Calculated properties

crystal; space group; system; theory; remark; result; lab value
BiAsSeTe2; R3m; -; PBE+D3(BJ); doubtful: the gap is so narrow that the bands may be crossed or inverted; calculated energy gap 0.1 eV; -
GaAlBN3; P3m1; under 4 GPa; GW (G₀W₀@PBEsol); -; calculated energy gap 4.2 eV; -
ferroelectric orthorhombic ZrO2; -; -; SevenNet-0 (machine-learned potential); -; volume 12 A^3/atom; volume 11.28 Å³/atom (diffraction)
InP; -; uniaxial [110] strain of -0.75%; Vashishta (force field); -; lowest zone-center optical phonon frequency (negative if imaginary) 321.7 cm⁻¹; -
ordered Mg0.5Zn0.5O; P3m1; uniaxial [0001] strain of -1%; DFT (PBEsol); -; "hole effective mass (harmonic mean over directions) 0.948 m_e; energy difference ΔE with respect to the unstrained lattice 0.438 meV/atom; axial stress under uniaxial loading (tensile positive) -1.046 GPa"; -
InAlZnO4; R3m; -1% (0001) biaxial strain; DFT (PBE); -; volume 11 A^3/atom; -
AlGaAs2; Cm; -; DFT-LDA; -; volume 22 A^3/atom; -
ZnTe; -; uniaxial [001] strain of -1.6%; bond-order (force field); -; "energy difference ΔE with respect to the unstrained lattice 0.897 meV/atom; axial stress under uniaxial loading (tensile positive) -0.642 GPa"; -
NaCl-type PrAs; -; -; WC; -; calculated energy gap 0.0 eV; -
Sn3N4; I-43d; -; PET-OMAD-S+D3(BJ) (machine-learned potential); -; bulk modulus B 80 GPa; Sn3N4 (γ, spinel, Fd-3m): bulk modulus 149 GPa (equation of state)
Sc5YN6; C2/m; -; DFT (PBE); -; formation energy -1.9 eV atom⁻¹; -
TaNbN2; P2/m; -; PET-OMat-S (machine-learned potential); -; formation energy -0.9 eV atom⁻¹; -
FeNiB2; Pmn21; +2% (001) biaxial strain, out-of-plane dimension fixed; SevenNet-0 (machine-learned potential); -; "energy difference ΔE with respect to the unstrained lattice 10.10 meV/atom; ⟨σ∥⟩ (tension positive) 9.605 GPa"; -
Li4Cl3Br; P4/mmm; -; DFT (PBEsol); -; calculated energy gap 3.3 eV; -
InGe2TaTe8; Cm; uniaxial [010] strain of -0.75%; PBE+D3(BJ); -; "longest In–X distance (X = first-shell neighbor) 2.989 angstrom; average Poisson strain 0.197 %"; -
double perovskite Ba2MgWO6; Fm-3m; uniaxial [001] strain of -4.5%; MACE-MPA-0 (machine-learned potential); -; "energy difference ΔE with respect to the unstrained lattice 14.24 meV/atom; axial stress under uniaxial loading (tensile positive) -7.844 GPa"; -
PdCdInZn; P4mm; -; DFT (PBEsol); -; "density of states within about 0.2 eV of the Fermi energy 0.269 states/eV per atom; average Fermi velocity 9.867 10⁵ m/s"; -
BaSrTi2O6; P4mm; uniaxial [100] strain of -1.2%; r2SCAN+D3(BJ); -; "energy difference ΔE with respect to the unstrained lattice 1.485 meV/atom; axial stress under uniaxial loading (tensile positive) -3.251 GPa"; -
HfSi2N4; Pm; -; DFT-LDA; -; volume 12 A^3/atom; -
GeBi2S2Te2; -; sheet, +1.6% uniaxial strain in its plane, at right angles to a shortest lattice vector; DFT (PBEsol); -; "average nearest-neighbour interatomic distance 2.822 angstrom; out-of-plane distance between the outermost atoms 10.63 angstrom; shortest S–neighbor distance in the first coordination shell 2.530 angstrom; longest S–X distance (X = first-shell neighbor) 2.746 angstrom; in-plane lateral strain -0.595 %"; -
AlSc4N5; R-3m; -1% biaxial strain in the (0001) plane; DFT (PBE); -; "energy difference ΔE with respect to the unstrained lattice 3.427 meV/atom; ⟨σ∥⟩ (tension positive) -5.138 GPa"; -
TiMoRu6; P-6m2; +0.8% (11-20) biaxial strain; DFT (PBEsol); -; strain component in the direction normal to (11-20) -0.742 %; -
RuNiGe4; R-3m; on the lattice of RuNiSi4; DFT-LDA; -; density of states within about 0.2 eV of the Fermi energy 0.369 states/eV per atom; -
LaYO3; P3m1; -; GW (G₀W₀@PBE); -; calculated energy gap 5.7 eV; -
SrAl2B2Se7; R32; -; DFT (r2SCAN); -; calculated smallest direct gap 2.335 eV; -
TaNbC2; P-6; -0.8% biaxial strain in the (0001) plane; DFT (PBEsol); -; "density of states within about 0.4 eV of the Fermi energy 0.537 states/eV per atom; energy difference ΔE with respect to the unstrained lattice 1.705 meV/atom; ⟨σ∥⟩ (tension positive) -3.368 GPa"; -
AlB2-type HfB2; P6/mmm; -; DFT (PBEsol); without LO-TO splitting; highest-frequency Γ mode without LO–TO splitting 828 cm⁻¹; -
CuGaOS; P3m1; -; DFT (PBEsol); -; "density of states within about 0.2 eV of the Fermi energy 0.292 states/eV per atom; average Fermi velocity 3.834 10⁵ m/s"; -
TiO2; P3221; -; GFN1-xTB (tight binding); -; lowest zone-center optical phonon frequency (negative if imaginary) 37.67 cm⁻¹; -
LiCoO2; P63mc; -; revPBE; doubtful: it includes the strain energy of another functional's geometry; relative energy vs. the R-3m polymorph 17.35 meV/atom; -
BaSi2; P6/mmm; -; DFT (PBE); -; formation energy -0.3 eV atom⁻¹; BaSi2 (Pnma): formation enthalpy -140 kJ/mol, or -0.484 eV/atom (powder, Knudsen effusion vapour pressures)
hexagonal NbB2; -; uniaxial [0001] strain of -1%; DFT (PBEsol); -; "a-axis lattice constant 3.103 angstrom; lattice parameter c 3.259 angstrom; calculated density 6.999 g/cm3; average nearest-neighbour interatomic distance 2.002 angstrom; shortest Nb–neighbor distance in the first coordination shell 2.422 angstrom; longest Nb–X distance (X = first-shell neighbor) 2.422 angstrom"; "unstrained NbB2 (AlB2 type (C32), P6/mmm): a = 3.089, c = 3.303 Å (ideal composition, X-ray diffraction); unstrained NbB2 (hexagonal, P6/mmm): density 6.97 g/cm³"